The (100) face of wurtzite-derived MgGeN2 (slab thickness = 5.5 Å) was studied in DFT (LDA), where its electron affinity equals 3.49 eV.
Within DFT (PBEsol), the (110) face of LaSO (Cmce, orthorhombic) (slab thickness = 5.4 Å) is found to have an electron affinity of 1.92 eV.
Within DFT (LDA), the (11-20) face of PbSi9 (R3m, rhombohedral) (slab thickness = 5.9 Å) is found to have an electron affinity of 4.22 eV.
Within DFT (LDA), the (111) face of PbF2 (Fm-3m, cubic) (slab thickness = 3.4 Å) is found to have an electron affinity of 3.59 eV.
Within DFT (PBE), the (110) surface of SnS2 (I-42d) (8.7 Å film) is found to have an electron affinity of 5.02 eV. Experiment gives SnS2 (P-3m1) an electron affinity of 4.16 eV (single crystal, 300 K, slight surface contamination, possible band bending, XPS and IPES).
Within DFT (PBE), the (11-20) face of LiGaSe2 (R3m, rhombohedral) (slab thickness = 4.1 Å) is found to have an electron affinity of 3.68 eV.
Within DFT (r2SCAN), Ga substituting for Ge (site 1 of 2) in a sheet of GeAsSe (25% Ga) (remark: doubtful) is found to have an electron affinity of 5.70 eV.
Within DFT (PBE), the (001) face of γ-LiAlO2 (slab thickness = 6.3 Å) is found to have an electron affinity of 2.58 eV.
The (101) face of NaGaTe2 (I4/mcm, tetragonal) (slab thickness = 7.8 Å) was studied in DFT (r2SCAN), where its electron affinity equals 3.81 eV.
The (11-20) face of InGaZnO4 (R3m, rhombohedral) (slab thickness = 8.3 Å) was studied in PBEsol+D3(BJ), where its electron affinity equals 4.64 eV.
A two-dimensional crystal of WS2 (P63/mmc, hexagonal) (1 monolayer) was studied in hybrid DFT (HSE06), where its electron affinity equals 3.66 eV. When WS2 (R3m) is measured, the electron affinity is 3.62 eV (film, 1 layer, inverse photoemission with UPS).
Within DFT (PBE), the (001) face of RbF (Fm-3m, cubic) (slab thickness = 10.9 Å) is found to have an electron affinity of 0.70 eV.